At the DFT (r2SCAN) level, β-Cu3Ti shows a computed band gap Eg of 0.0 eV.

At the Stillinger-Weber (force field) level, Hg2SeS in No. 115 (SL with (m, n) = (2, 2)) shows a volume per atom of 27 A^3/atom.

According to DFT (LDA), Ga2Cu2ZrHf in No. 187 (SL with (m, n) = (2, 2)) has a ΔEf of -0.5 eV per atom.

At the PET-OMat-S (machine-learned potential) level, AuRhSr4 in No. 123 (SL with (m, n) = (1, 1)) shows a ΔEf of -0.4 eV per atom.

According to DFT-PBEsol, AlNb in No. 141 has a volume per atom of 17 A^3/atom.

At the DFT (r2SCAN) level, WTiSi2O8 in No. 25 (SL with (m, n) = (2, 2)) shows a ΔEf of -2.7 eV per atom.

According to r²SCAN+D3(BJ), AcHFI in R3m has a computed band gap Eg of 4.2 eV.

At the DFT (r2SCAN) level, SrMg3Ag2 in P6/mmm shows an a of 6.041 Å, a unit-cell parameter c of 4.572 Å, a mass density of 4.324 g/cm3, a mean NN distance of 2.977 Å and an average nearest-neighbor distance around Sr (CN = 18) of 3.688 Å.

According to hybrid DFT (HSE06), HgCdOTe in No. 24 (SL with (m, n) = (1, 1)) has a computed band gap Eg of 0.0 eV.

At the hybrid DFT (HSE06) level, BGe2As in No. 122 shows a ΔEf of 0.0 eV per atom.

According to DFT-PBEsol, AgRuW2 in No. 123 has a ΔEf of 0.4 eV per atom.

At the MACE-MPA-0 (machine-learned potential) level, PtCr in No. 123 shows a ΔEf of -0.2 eV per atom.

According to DFT (r2SCAN), MgMnMo2O8 in P-1 (2 + 2 superlattice) (remark: not the ground state) has an average nearest-neighbor distance around Mn (CN = 6) of 2.123 Å.

According to GW (G0W0 from r²SCAN), TiZrGe2O8 in No. 119 (SL with (m, n) = (1, 1)) has a computed band gap Eg of 4.7 eV.

At the DFT (r2SCAN) level, CuAlPd2 in No. 123 (SL with (m, n) = (1, 1)) shows a volume per atom of 14 A^3/atom.

Measurements on CaIrO3 (Cmcm) find a volume of 11.31 Å³/atom (293 K, diffraction). At the hybrid DFT (HSE06) level, post-perovskite calcium iridate shows a volume per atom of 11 A^3/atom.